At the r²SCAN level, a Te atom occupying a Se lattice site in MnFe₃Se₄ in P-42m (substituted fraction x = 1/16) (remark: doubtful: the cells may be in different spin or electronic states, so their differences needn't come from the stated change) shows a near-Fermi-level density of states (DOS, window half-width ≈ 0.4 eV) of 0.506 states/eV per atom, a spin polarization P close to the Fermi level of 25.41 % and a total spin magnetic moment of the cell of 1.067 Bohr magnetons.
According to Stillinger-Weber (force field), the Cd₅HgTe₆(100) surface in C2 (thickness t = 13.8 Å) has a surface energy of 0.59 J m⁻².
At the HSE06 level, the SrMg₂P₂(11-20) surface in P-3m1 (thickness t = 8.6 Å) shows an ionisation energy of 4.69 eV.
At the HSE06 level, MgPd3In3 in R-3m shows a near-Fermi-level density of states (DOS, window half-width ≈ 0.4 eV) of 0.334 states/eV per atom.
At the SCAN+rVV10 level, Nb2Ti3C5 in C2/m shows a near-Fermi-level density of states (DOS, window half-width ≈ 0.4 eV) of 0.270 states/eV per atom.
At the vdW-DF2 level, the InAl₈(001) surface in I4/mmm (thickness t = 4.0 Å) shows an E_vac − EF of 4.14 eV.
According to PET-OMat-S (machine-learned potential), a neutral Ar interstitial defect in AgSn₂TeSe₃ in R-3m (supercell size: 28 atoms, reference: pure elements) has a formation energy of 1.02 eV.
At the HSE06 level, the CaMgAl(10-10) surface in P-62m (thickness t = 20.3 Å) shows an E_vac − EF of 3.07 eV.
At the MS1 level, SiBiTe3 in R-3 shows a calculated band gap of 1.03 eV. Experimentally, SiBiTe3 (R-3) has a band gap of 0.25 eV (infrared absorption edge).
According to PBEsol, a neutral Y interstitial in YAl₆ in P4/nbm (Al-rich limit, 28-atom supercell) has a formation energy of 0.70 eV.
At the r²SCAN level, a (10-10)-oriented film of LiTl₂TiCl₆ (~12 Å thick, indexed on the ordered crystal's axes, outermost Cl replaced by I) shows a magnetic moment per atom of 0.10 μ_B/atom.
According to PBEsol, a neutral Pt vacancy defect (site 2 of 3) in Th₃Pt₄ in R-3 (calculated in a cell of 28 atoms) has a near-Fermi-level density of states (DOS, window half-width ≈ 0.4 eV) of 0.666 states/eV per atom.
According to LDA, the (11-20) surface of InAl4As4Sb in R3m (4.1 Å film) has an EA of 3.78 eV.
According to r²SCAN+rVV10, the LuScO₃(100) surface in Pnma (thickness t = 8.4 Å) has a calculated minimum direct band gap of 3.443 eV.
At the HISS level, a (100) film of Pd7In (about 8 Å thick, with Mg for the outermost In) shows an E_vac − EF of 4.88 eV.
At the MACE-MPA-0 (machine-learned potential) level, Cs₂TlAs in Amm2 shows an incompressibility of 12 GPa.
According to r²SCAN, a neutral S vacancy (next to 1 S) in a sheet of AsS2 (30-atom cell, S-rich) (remark: doubtful: it includes the strain energy of another functional's geometry) has a formation energy of 0.80 eV.
At the HSE06 level, the ThNF(10-10) surface in R-3m (thickness t = 4.6 Å) shows a calculated band gap of 1.81 eV. Measurements on bulk ThNF (R-3m) find a band gap of 3.0 eV (approximate experimental value).
According to r²SCAN, the BeCdSn₂As₄(100) surface in I-4 (thickness t = 8.7 Å) has an ionisation energy of 4.85 eV.
At the r²SCAN level, Si substituting for Al (next to 6 Al, 2 Cu, 2 Ti and 2 W) in Ti2WCuAl8 in Amm2 (1 in 24) shows a substitution energy of 0.34 eV.
According to PBEsol, the SrZn₂Al₅(010) surface in Immm (thickness t = 11.0 Å) has a surface energy of 0.93 J m⁻².
According to rMS-RPBEl, BaPt₂In in P6₃/mmc (remark: doubtful) has a near-Fermi-level density of states (DOS, window half-width ≈ 0.2 eV) of 0.400 states/eV per atom.
According to r²SCAN+SOC, a neutral Mg vacancy defect in MgLaZnIn₂ in I-4m2 (calculated in a cell of 25 atoms) has a near-Fermi-level density of states (DOS, window half-width ≈ 0.4 eV) of 0.416 states/eV per atom.
According to LDA, the (100) surface of MoPtNi2 in I4/mmm (7.5 Å film) (remark: doubtful: it includes the strain energy of another functional's geometry) has a surface energy of 3.08 J m⁻².
At the DD-r²SCANH level, Cd substituting for Zn in ZnIn3AsTe4 in P1 (1 in 4) shows a calculated widest band gap in the vicinity of the Fermi level of 1.591 eV and a calculated HOMO-LUMO energy gap ΔEHL of 1.591 eV.
At the BEEF-vdW level, the Zr₅RhZn₄(110) surface in P4/mmm (thickness t = 9.4 Å) shows a near-Fermi-level density of states (DOS, window half-width ≈ 0.2 eV) of 0.991 states/eV per atom.
According to HSE12, a (111)-oriented film of Cr₂Pt₆B (~14 Å thick, indexed on the ordered crystal's axes, outermost Cr replaced by Mo) has an E_vac − EF of 5.42 eV.
According to MACE-MPA-0 (machine-learned potential), a Sb atom occupying a Se lattice site (site 1 of 4) in Zn₃Ga₂Se₆ in R3 (substituted fraction x = 1/18) has a substitution energy of 1.99 eV.
According to r²SCAN, TiCo in P4/mmm has a volume per atom of 13.3 A^3/atom.
At the r²SCAN level, RhPd₄ in R-3m shows a unit-cell parameter a of 2.754 angstrom and a unit-cell parameter c of 33.49 angstrom.
According to PBEsol, Gd2O3 in C2/m has a magnetic moment per atom of 2.80 μ_B/atom.
At the LDA level, KNaTl2Cl8 in I-4 (remark: doubtful: it includes the strain energy of another functional's geometry) shows an alloy formation enthalpy from the I41/a parent compounds KTlCl₄ and NaTlCl₄ of 6.860 meV per atom.